Computed values

formula & symmetry & system & measured & method & calculated bandgap [eV] \\
\hline
magnesium wolframate (MgWO$_{4}$) & I4$_{1}$/amd & (110)-oriented surface, 7.1 Å film & bulk MgWO4 (P2/c): band gap 4.95 eV (77 K, excitation threshold of thermally stimulated luminescence) & DFT-LDA & 3.63 \\
ordered Mg$_{0.75}$Cd$_{0.25}$H$_{2}$ & Cmmm & - & - & DFT (PBEsol) & 2.11 \\